* rock-salt HfN in Fm-3m, (001) surface, 9.0 Å film: DFT-LDA work function Φ 2.57 eV [lab value: HfN (Fm-3m): work function 3.7 eV]
* Ba2Si in Fm-3m: GLLB-SC calculated VBM–CBM gap 0.61 eV
* LiCuAl10O16 in P2/m: GGA-PBEsol mean nearest-neighbour (NN) distance of lithium for a coordination number of 6 2.042 Å, mean nearest-neighbour (NN) distance of copper for a coordination number of 6 2.128 Å
* B20 RuGe in P213, (001) surface, 7.3 Å film: rSCAN calculated VBM–CBM gap 0.00 eV [lab value: bulk RuGe (B20 cubic, P213): band gap 0.15 eV (ceramic, electrical resistivity)]
* ZrNi4Zn in F-43m, Hf atom occupying a Zr lattice site, sublattice concentration 1/4: GGA-PBEsol cell parameter a 6.673 Å, doped-site bond distance d_avg, averaged over the 16 nearest neighbours 2.789 Å, change in average atomic volume -0.354 %
* PdPtTe2 in R3m: DFT-LDA (remark: doubtful: it includes the strain energy of another functional's geometry) formation energy -0.31 eV/atom
* ordered CdAs1.5P0.5 in C2: r²SCAN (remark: doubtful) m_h* (harmonic average over directions) 0.219 m0
* YOI in P4/nmm, two-dimensional crystal, number of layers: 1: HSE06@PBE electron affinity 2.17 eV
* Mg2CuAg3 in R-3m: EAM (force field) Hill-averaged shear modulus G_H 27.93 GPa, polycrystalline Young's modulus (Hill) 75.05 GPa, highest zone-center phonon frequency of the computed cell 243.5 cm-1, Voigt-Reuss-Hill Poisson ratio ν_VRH 0.344, polycrystalline longitudinal sound velocity 4.243 km/s, transverse sound velocity v_t of the polycrystalline aggregate 2.072 km/s
* 3C-Ag, substitutional Au, sublattice concentration 1/27: GGA-PBE cell parameter a 4.145 Å, doped-site bond distance d_avg, averaged over the 12 nearest neighbours 2.933 Å, change in average atomic volume -0.034 %
* AlGa3AsP3 in R3m, neutral Ga vacancy, 32-atom cell, from the pure elements: GGA-PBEsol formation energy E_f 4.18 eV
* Heusler TiFe2Sn: GGA-PBE (remark: doubtful: it includes the strain energy of another functional's geometry) formation energy -0.25 eV/atom
* 6H-LiBa3Ru2O9, Pt atom occupying a Ru lattice site, sublattice concentration 1/4: revPBE (remark: not the ground state; doubtful) DOS within ~0.4 eV of E_F 0.421 states/eV per atom, spin polarisation near the Fermi level 49.44 %
* Cs2AgInBr5Cl in I4mm: GGA-PBEsol mass density 4.830 g/cm3, nearest-neighbor distance averaged over all atoms 2.880 Å, cell parameter a 7.712 Å, unit cell dimension c 10.68 Å, mean nearest-neighbour (NN) distance of chlorine for a coordination number of 2 2.598 Å, mean nearest-neighbour (NN) distance of bromine for a coordination number of 2 2.731 Å
* W2CrMoO12 in Pmm2: WC (remark: doubtful) m_h* (harmonic average over directions) 1.586 m0
* GeSi2C2Sn in I-4m2: DFT-LDA DOS within ~0.4 eV of E_F 0.128 states/eV per atom